With PBEsol, we obtain for the potassium silver titanium selenide K2Ag2TiSe4 in C222 an atomic volume of 26.7 Å³ per atom.

With r2SCAN, we obtain for intermetallic Pd7Zn in Fm-3m an atomic volume of 14.7 Å³ per atom.

Calculations on TiMo3Si2C6 in P3m1 (-1.5% uniaxial strain along [0001]) with MACE-MPA-0 (machine-learned potential) yield an atomic volume of 12.0 Å³ per atom.

With r2SCAN, we obtain for CsRb2Na3P2 in R-3m an atomic volume of 36.3 Å³ per atom.

With r2SCAN, we obtain for the magnesium zirconium oxide Mg2ZrO4 in C2/m an atomic volume of 12.9 Å³ per atom.

Calculations on the silver rhodium selenide AgRhSe2 in R3m with PET-MAD-S 1.6+D3(BJ) (machine-learned potential) yield an atomic volume of 20.5 Å³ per atom.

Calculations on the calcium magnesium oxide CaMgO2 in Pmmn ((001) biaxial strain, ε = +2.4%) with AM05 yield an atomic volume of 12.2 Å³ per atom.

With BEEF-vdW, we obtain for intermetallic CoSn2 in I4/mcm an atomic volume of 18.8 Å³ per atom. Experiment gives it a volume of 18.42 Å³/atom (diffraction).